First-principles data

We ran hybrid DFT (HSE06) on a Sb-on-Nb substitution (site 3 of 3) in HfNb3CN2 (C2) (site fraction 1/15) and found that its substitution energy is 4.93 eV. We ran HISS on a Te-on-Sn substitution (3-fold site) in tritin tetraoxide (P21/c) (site fraction 1/12) and found that its computed widest gap near the Fermi level is 1.921 eV and its computed gap between filled and empty levels is 1.921 eV. Measurements on Sn3O4 (P21/c) find a band gap of 2.46 eV (powder, nanostructure, UV-vis diffuse reflectance). When a neutral missing Ga atom in Sc4RhZnGa2 (R-3m) (32 atoms per supercell, pure elements as reference) is calculated with DFT (LDA) (remark: doubtful: it includes the strain energy of another functional's geometry), the defect formation energy is 2.30 eV. When a neutral missing O atom (next to 6 Zn) in ordered Mg0.25Zn0.75O (P21/m) (calculated in a cell of 32 atoms) is calculated with hybrid DFT (HSE06), the computed widest gap near the Fermi level is 2.124 eV and the computed gap between filled and empty levels is 2.124 eV. In experiments on Mg0.25Zn0.75O (alloy, wurtzite, P63mc), the band gap is 3.8 eV (film, 300 K, optical absorption). We ran sX-LDA on a (010)-oriented surface of IrSbP (P21/c) (d_slab = 12.3 Å) and found that its computed band gap is 0.21 eV. We ran DFT (r2SCAN) on a sheet of arsenious oxide and found that its electron affinity is 2.11 eV. We ran rMS-RPBEl on a (11-20)-oriented surface of YNiCuZn (R3m) (d_slab = 8.3 Å) and found that its density of states within about 0.2 eV of the Fermi level is 0.594 states/eV per atom. We ran hybrid DFT (HSE06) on Cu2CdSiS2Te2 (Fmm2) and found that its volume is 23.6 Å³ per atom. When La4CuPdSn8 (Cm) is calculated with DFT (PBEsol), the energy of formation is -0.73 eV per atom. We ran DFT (r2SCAN) on a Bi-on-P substitution (next to 6 Nb) in ordered Ta0.375Nb0.625As0.375P0.625 (P1) (site fraction 1/10) and found that its substitution energy is 3.85 eV. When a (10-10)-oriented surface of ordered Pb2CdSe2.5Te0.5 (P-3m1) (d_slab = 11.0 Å) is calculated with TASK, the ionization potential is 5.26 eV. When a (010)-oriented surface of Y3Sc7 (C2/m) (d_slab = 9.4 Å) is calculated with hybrid DFT (HSE06), the density of states within about 0.2 eV of the Fermi level is 1.620 states/eV per atom.